1. GeBiGaSe₄, sheet, at the lattice parameters of GeBiSbSe₄: DFT (PBEsol) calculated bandgap 0.45 eV
2. IrCu₂ in #164, (0001)-plane biaxial strain: -4.5%: DFT (PBEsol) mean density of states in a window of roughly ±0.2 eV centred on EF 0.546 states/eV per atom, ΔE vs. the undeformed cell 99.19 meV atom⁻¹
3. CdSr₃F₈ in #12: PET-MAD-S 1.6 (machine-learned potential) (remark: without LO-TO splitting) highest-frequency Γ mode without LO–TO splitting 355 cm-1
4. rutile HfO₂: DFT (PBE) calculated direct band gap 4.049 eV; vs observed: HfO2 (monoclinic, P21/c): smallest direct gap 5.61 eV (powder, 300 K, diffuse reflectance)
5. CsCl-type CaPd: DFT (PBE) (remark: doubtful) average vF 6.521 10⁵ m/s
6. willemite-II Si3N4 in I-43d, +1.5% biaxial strain in the (111) plane: BLYP V/N 10.3 A^3/atom; vs observed: unstrained Si3N4 (P63/m): volume 10.40 Å³/atom (295 K, diffraction)
7. Pt₂Co₂GeSi₃ in #6: optB86b-vdW mean density of states in a window of roughly ±0.2 eV centred on EF 0.239 states/eV per atom
8. TiSiO₄ in #30, (001)-plane biaxial strain: -1%: SevenNet-l3i5 (machine-learned potential) ΔE vs. the undeformed cell 2.758 meV atom⁻¹, mean biaxial stress (tension positive) -4.861 GPa
9. HfMoO₅ in #5, pressurized to 4 GPa: DFT (PBE) V/N 12.1 A^3/atom
10. AlBN2 in P-3m1: rev-vdW-DF2 V/N 12.4 A^3/atom
11. KLaSn₂O₆ in #123, pressurized to 7.5 GPa: DFT (PBE) calculated bandgap 1.73 eV
12. In₄NP₃ in #160, ε_[11̄00] = -3%, uniaxial: GFN1-xTB (tight binding) V/N 24.1 A^3/atom
13. SnGeO4 in Pmn21: DFT (PBEsol) conduction-band effective mass 0.19 m₀
14. Zn₂GaAl₃O₈ in #8, (010)-plane biaxial strain: -1.5%: DFT-LDA (remark: doubtful) direction-averaged hole mass mh (harmonic mean) 1.528 m₀
15. MgZn₂O₃ in #164, (0001)-plane biaxial strain: +3%: PBE+D3(BJ) ΔE vs. the undeformed cell 16.76 meV atom⁻¹, mean biaxial stress (tension positive) 8.902 GPa
16. PtPdSnSi in Pmc21: DFT (PBEsol) V/N 17.2 A^3/atom